1. hexagonal Cd3AlB8 (#191): PET-OMAD-S (machine-learned potential) average volume per atom 10.5 Å³/atom
2. germanium-II: DFT (LDA) average volume per atom 18.0 Å³/atom; vs experiment: Ge (Fd-3m): volume 22.63 Å³/atom (298 K, diffraction)
3. tetragonal Fr2NaGaCl5F (#107): PET-MAD-S 1.6 (machine-learned potential) average volume per atom 26.6 Å³/atom
4. chalcopyrite BeGeP2: optPBE-vdW average volume per atom 18.0 Å³/atom
5. orthorhombic Ge2N2O (#36), -2% uniaxial strain parallel to [010]: BEEF-vdW average volume per atom 14.0 Å³/atom; vs experiment: unstrained Ge2N2O (Cmc21): volume 13.68 Å³/atom (diffraction)
6. hexagonal hafnium ditelluride (#186), pressurized to 1.5 GPa: HSE06+D3(BJ) average volume per atom 27.6 Å³/atom
7. trigonal Ba5Ta4O15 (#164), +0.8% uniaxial strain parallel to [1-100]: PET-OMat-S (machine-learned potential) average volume per atom 14.9 Å³/atom; vs experiment: unstrained Ba5Ta4O15 (P-3m1): volume 14.23 Å³/atom (diffraction)
8. AlBiSe (P21/m), +1.2% uniaxial strain along [010]: rVV10 average volume per atom 30.8 Å³/atom
9. cubic perovskite CsMgCl3 (Pm-3m), at 2 GPa: DFT (PBEsol) average volume per atom 24.2 Å³/atom
10. Zn5SnSi (P4/mmm): DFT (PBEsol) average volume per atom 17.1 Å³/atom
11. hexagonal Ta2GeB (#194): DFT (PBEsol) average volume per atom 14.5 Å³/atom
12. monoclinic CrAsS4 (#12): r2SCAN+rVV10 average volume per atom 19.3 Å³/atom
13. antifluorite sodium selenide: PET-MAD-S 1.6+D3(BJ) (machine-learned potential) average volume per atom 25.1 Å³/atom; vs experiment: volume 26.31 Å³/atom (diffraction)
14. orthorhombic Ca3MgO4 (#65): DFT (PBEsol) average volume per atom 12.6 Å³/atom
15. cubic AuLi (#198): vdW-DF-cx average volume per atom 15.1 Å³/atom
16. orthorhombic NiTe5 (#65), pressurized to 1.5 GPa: r2SCAN+rVV10 average volume per atom 27.8 Å³/atom
17. Ti4N2AsSb (P-6m2): LAK average volume per atom 14.1 Å³/atom
18. monoclinic Sr2Mg2Au2Si3Ge (#5): hybrid DFT (HSE06) average volume per atom 20.8 Å³/atom
19. orthorhombic CaScPt2 (#38): DFT (PBEsol) average volume per atom 19.9 Å³/atom
20. hexagonal KHgBiF6 (#174): SevenNet-l3i5 (machine-learned potential) average volume per atom 14.8 Å³/atom
21. orthorhombic In2Ga3BAs6 (#25): r2SCAN+SOC average volume per atom 22.9 Å³/atom
22. tetragonal Zn2GaPN4 (#82): DFT (PBEsol) average volume per atom 10.6 Å³/atom
23. rhombohedral tetraarsenic triselenide (#166), -0.75% uniaxial strain parallel to [1-100]: r2SCAN+D3(BJ) average volume per atom 22.8 Å³/atom
24. orthorhombic WMo3 (#71): PET-MAD-S 1.6 (machine-learned potential) average volume per atom 15.9 Å³/atom